formula & symmetry & system & theory & result & measured \\
\hline
AlIn6P7 & R3m & - & revPBE+D3(BJ) & electron effective mass m* 0.08 m_0 & - \\
AlCCrTa & P-3m1 & at 15 GPa & MACE-MPA-0 (machine-learned potential) & atomic volume 12.2 Å³/atom & - \\
Ge3N8Si3 & Pm & uniaxial strain ∥ [001]: -1% & rev-vdW-DF2 & directionally averaged hole effective mass (harmonic mean) 1.240 m_0 & - \\
KLiTaNbO6 & R3 & - & DFT-PBEsol & atomic volume 12.4 Å³/atom & - \\
Al2PSb & R3m & at 2 GPa & PET-OMat-S (machine-learned potential) & bulk modulus K 69 GPa & - \\
cubic lead hafnium oxide & Pm-3m & - & DFT-r2SCAN & atomic volume 13.9 Å³/atom & PbHfO3 (Pbam): volume = 14.12 Å³/atom (diffraction) \\
LuO8Ta2Y & C2 & -1.2% biaxial strain parallel to (001) & HSE06@PBE & theoretical bandgap 5.96 eV & - \\
Ca2H6Hg & I4/mmm & - & AM05 & electronic DOS in a window of about ±0.2 eV centered on the Fermi energy 0.077 states/eV per atom & - \\
AlInO3 & C2/m & - & DFT-PBEsol & atomic volume 10.9 Å³/atom & - \\
Mo4S6TeSe & - & sheet, +1.5% biaxial strain in its plane & DFT-PBEsol & strain energy 5.868 meV/atom; mean normal membrane stress (tension positive) 2.239 N/m & - \\
cadmium(II) sulfide (CdS) & P63mc & +0.5% biaxial strain parallel to (10-10) & PET-MAD-S 1.6+D3(BJ) (machine-learned potential) & strain energy 0.306 meV/atom; average in-plane normal stress (+ tensile, − compressive) 0.374 GPa & - \\
zirconium monosilicide (ZrSi) & Fm-3m & - & DFT-PBEsol & theoretical bandgap 0.00 eV & ZrSi (phase not stated): band gap = 0 eV (metallic, no gap) \\